According to DFT (LDA), orthorhombic InGaAsBi in Pmm2 (remark: without LO-TO splitting) has a highest-frequency Γ mode without LO–TO splitting of 217 1/cm. At the PBE+U level, tetragonal barium titanate in P4mm (+2.4% biaxial strain in the (100) plane) (remark: without LO-TO splitting) shows a highest-frequency Γ mode without LO–TO splitting of 468 1/cm. Experimentally, unstrained BaTiO3 (P4mm) has a highest zone-centre phonon of 515 cm⁻¹ (single crystal, Raman). According to DFT (LDA), MnSnBi in Fmmm (remark: without LO-TO splitting) has a highest-frequency Γ mode without LO–TO splitting of 195 1/cm. At the Tersoff (force field) level, zinc blende ZnO (-0.5% biaxial strain in the (111) plane) (remark: without LO-TO splitting) shows a highest-frequency Γ mode without LO–TO splitting of 667 1/cm. Measurements on unstrained ZnO (P63mc) find a highest zone-centre phonon of 551.7 cm⁻¹ (single crystal, 10 K, inelastic neutron scattering). According to PET-MAD-S 1.6 (machine-learned potential), PbSi3C2Ge2 in P3m1 (remark: without LO-TO splitting) has a highest-frequency Γ mode without LO–TO splitting of 829 1/cm. At the PET-OMat-S (machine-learned potential) level, Cd5SSe4 in R-3m (remark: without LO-TO splitting) shows a highest-frequency Γ mode without LO–TO splitting of 208 1/cm. According to DFT-PBE, wurtzite SiGe in P63mc (remark: without LO-TO splitting) has a highest-frequency Γ mode without LO–TO splitting of 395 1/cm. Experimentally, Si0.5Ge0.5 (diamond-type random alloy, Fd-3m) has a highest zone-centre phonon of 490 cm⁻¹ (film, 300 K, Raman scattering). At the PET-OMat-S (machine-learned potential) level, rhombohedral AuAsO2 in R-3m (remark: without LO-TO splitting) shows a highest-frequency Γ mode without LO–TO splitting of 545 1/cm.